[LAK] InK2CsCl6 (R3, rhombohedral), -2% (0001) biaxial strain: calculated VBM–CBM gap = 4.6 eV
[HSE06+D3] NbOI2 (C2/m, monoclinic): calculated VBM–CBM gap = 1.6 eV; vs observed: NbOI2 (C2): optical gap = 1.74 eV (nanostructure, 100 nm, optical absorption)
[r2SCAN meta-GGA] SnZnO3 (C2/m, monoclinic): calculated VBM–CBM gap = 1.5 eV; vs observed: SnZnO3 (R-3): band gap = 3.7 eV (powder, optical absorption)
[HSE12s] VW3CN (Imm2, orthorhombic), +3% biaxial (010) strain at constant perpendicular cell length: calculated VBM–CBM gap = 0.0 eV
[OFR2] PdCa2Si (Amm2, orthorhombic): calculated VBM–CBM gap = 0.0 eV
[HISS+SOC] Rh3Re (P63/mmc, hexagonal): calculated VBM–CBM gap = 0.0 eV
[evGW@r²SCAN] MgSe (P42/mnm, tetragonal): calculated VBM–CBM gap = 4.9 eV; vs observed: MgSe (zinc blende, F-43m): band gap = 4.05 eV (300 K)
[HSE06 hybrid DFT] GaSc4N5 (Immm, orthorhombic): calculated VBM–CBM gap = 1.5 eV